Simulation summary

[LDA] Zn2MgO3 [Cmc2_1, orthorhombic]: maximum first-shell bond length around oxygen = 1.959 Å
[LDA] Sn3Cu5Ag7Sb [Pmm2, orthorhombic] (remark: doubtful: it includes the strain energy of another functional's geometry): formation energy per atom = 0.13 eV per atom
[PBEsol] ordered CoSi0.5Ge0.5 [Pmc2_1, orthorhombic]: mean atomic volume = 12.1 Å³ per atom
[PBEsol] Ni3Pt2Fe3 [P4mm, tetragonal]: mean atomic volume = 12.1 Å³ per atom
[PBEsol] GeSe, sheet, -1.6% uniaxial strain in its plane, at right angles to a shortest lattice vector: hole conductivity effective mass (directional harmonic mean) = 0.273 m₀
[PBEsol] TiZrPb2O6 [I4mm, tetragonal], -0.75% biaxial strain in the (001) plane: strain energy Es = 1.101 meV/atom, mean biaxial stress (tension positive) = -1.637 GPa
[revPBE] SnPb3S2Se2 [Pmmm, orthorhombic], -2% uniaxial strain along [100]: calculated band gap = 0.00 eV
[r2SCAN] Ni3PtGe4 [Pmc2_1, orthorhombic]: density of states within about 0.4 eV of the Fermi energy = 0.291 states/eV per atom
[PBEsol] Sc6YN7 [C2/m, monoclinic], +2% biaxial strain in the (010) plane: strain energy Es = 12.67 meV/atom, mean biaxial stress (tension positive) = 8.658 GPa
[PBE+D3(BJ)] ZrW2S6 [P3m1, trigonal], -0.5% biaxial strain in the (0001) plane: calculated band gap = 0.00 eV
[B3LYP+D3(BJ)] sphalerite-type CdTe, +2.4% uniaxial strain along [001]: calculated direct gap Eg,dir = 1.827 eV [lab value: unstrained CdTe (zinc blende, F-43m): band gap = 1.5 eV]
[PBEsol] tetragonal perovskite TiSnO3: calculated band gap = 0.88 eV [lab value: TiSnO3 (R-3): band gap = 1.82 eV (powder, diffuse reflectance)]
[PET-OMat-S (machine-learned potential)] AlInGa2P4 [P3m1, trigonal], P3m1 order with 30% unlike pairs: total energy with respect to the P3m1 configuration with 40% unlike-atom pairs = -0.962 meV/atom
[r2SCAN+rVV10] Ga2SeS [P-6m2], -3.6% biaxial strain in the (0001) plane: calculated band gap = 1.94 eV
[PBE] ordered Sn0.5Si0.5O2 [Pmn2_1, orthorhombic], -2.4% biaxial strain in the (001) plane: lattice constant a = 2.915 Å, b lattice parameter = 8.967 Å, lattice constant c = 4.594 Å, crystal density = 5.829 g/cm^3, mean nearest-neighbour distance = 1.868 Å, shortest Si nearest-neighbour distance = 1.784 Å
[PBEsol] SnTiO2 [P-6]: mean atomic volume = 14.0 Å³ per atom